Calculated properties

Crystal; Space group; Case; Method; Remark; Result; experimental value
FeY6As2; P-62m, no. 189; -; MACE-MPA-0 (machine-learned potential); -; "modulus of rigidity (Hill average) 34.35 GPa; Hill-averaged Young's modulus 88.99 GPa; elastic constant C11 119.5 GPa; elastic constant C12 58.93 GPa; elastic constant C13 49.54 GPa; elastic constant C33 101.3 GPa"; -
PtTi; C2/m; -; PBEsol; -; "D_calc 13.20 g/cm3; mean NN distance 2.619 Å; a 9.274 Å; lattice parameter b 2.778 Å; unit-cell parameter c 4.789 Å; β angle of the conventional unit cell 97.76 °"; -
V2HgZnO7; C2, no. 5; C2 order with 100% unlike pairs; PBEsol; -; V/N 13.2 Å³ per atom; -
Cd2Si; Fm-3m, no. 225; -; HSE06; -; calculated band gap 0.00 eV; -
InAuGeSe4; I-4, no. 82; -; GAM; doubtful; directional harmonic mean hole mass ⟨1/mh*⟩⁻¹ 0.354 m_0; -
In6GaAlN6As2; Cm, no. 8; -; r2SCAN; -; E_form -0.18 eV atom⁻¹; -
Au2CdZn; P4/mmm; started as P4/mmm; r2SCAN; -; E_form -0.22 eV atom⁻¹; -
tantalum metal; Cccm, no. 66; -; OFR2; -; V/N 18.2 Å³ per atom; Ta (P-421m): volume = 18.44 Å³/atom (295 K, diffraction)
hexagonal cadmium(II) selenide; -; -1.2% uniaxial strain along [1-100]; r2SCAN; -; electron band mass 0.10 m_0; unstrained CdSe (P63mc): electron mass = 0.13 m_e (at Γ)
InZr3N; Pm-3m, no. 221; -3% uniaxial strain along [001], other dimensions held; PBEsol; -; σ (uniaxial, tension positive) -6.174 GPa; -
CoCrS2Br2; -; sheet, +2% uniaxial strain along a shortest lattice vector; PBEsol; -; electron affinity χ 5.50 eV; -
GaIn5P3Sb3; P3m1, no. 156; +2.4% uniaxial strain along [0001], other dimensions held; PET-MAD-S 1.6 (machine-learned potential); -; "energy difference ΔE with respect to the unstrained lattice 5.260 meV/atom; σ (uniaxial, tension positive) 2.381 GPa"; -